First-principles data

orthorhombic CdZn2S2Se in Imm2, No. 44, (1 0 0)-oriented surface, 6.0 Å thick film; PBE+D4; E_vac − E_VBM 5.79 eV
monoclinic HfMoN2O2 in C2/m, No. 12, (1 1 0)-oriented surface, 7.5 Å thick film; PET-OMAD-S (machine-learned potential) (remark: doubtful: the cells may differ in a second way, such as a distortion that only some of them made, so their differences needn't come from the stated change); E_surf 0.47 J m⁻²
Sn2GeSTe2 in P3m1, neutral Te-on-Sn antisite (3-fold site), 24-atom cell, from the pure elements; PET-OMat-S (machine-learned potential); E_f 1.28 eV
W2Mo3 in C2/m, (100) surface, 6.5 Å film; GGA-PBE; average nearest-neighbor distance 2.626 Å; slab thickness between the outermost nuclei 4.880 Å; shortest interatomic distance 2.581 Å
cubic KF in Fm-3m, No. 225, (0 0 1)-oriented surface, 5.4 Å thick film; TPSS (remark: doubtful: it includes the strain energy of another functional's geometry); E_surf 0.15 J m⁻²
rhombohedral HfZrTiSe6 in R3, No. 146; PBE+D3(BJ); average volume per atom 23.0 A^3/atom
rhombohedral SnBiSbTe4 in R3m, No. 160, sheet, layer count 2; r²SCAN (remark: doubtful); E_vac − E_VBM 4.93 eV
rhombohedral MgZrO3 in R3c, No. 161, (11-20)-oriented surface, 5.3 Å thick film; GGA-PBEsol; E_vac − E_VBM 6.12 eV
tetragonal SnS2 in I-42d, No. 122, (1 1 0)-oriented surface, 8.1 Å thick film; MACE-MPA-0 (machine-learned potential); E_surf 0.43 J m⁻²
monoclinic ordered Hf0.5Ti0.5NbC2 in C2/m, No. 12, (0 1 0)-oriented surface, 4.7 Å thick film; GGA-PBEsol; N(E) within ~0.2 eV of EF 0.571 states/eV per atom
tetragonal Lu2NbVO8 in I-4, No. 82, Zr_Lu (site 2 of 2), 1-in-4 replacement; GGA-PBEsol; total spin magnetic moment of the cell 1 Bohr magnetons; largest atomic spin magnetic moment 0.348 Bohr magnetons
orthorhombic ordered Mg2Ge0.5Si0.5O4 in Ima2, No. 46, Na_Mg (site 1 of 4), 1-in-8 replacement; GGA-PBE; energy of substitution 4.41 eV
HfNbCN in R3m, neutral Hf vacancy, 28-atom cell, from the pure elements; GGA-PBE; E_f 3.89 eV
tetragonal LaOI in P4/nmm, No. 129; DFT-LDA; average volume per atom 24.6 A^3/atom [measured: volume 26.12 Å³/atom (diffraction)]
orthorhombic CoNi3Si8 in Cmmm, No. 65, Au_Ni (site 1 of 2), 1-in-6 replacement; r²SCAN; N(E) within ~0.4 eV of EF 0.237 states/eV per atom
monoclinic PdSeS in P21/c, No. 14, neutral V_Se, 24-atom supercell; SCAN; calculated energy gap between occupied and unoccupied states 0.000 eV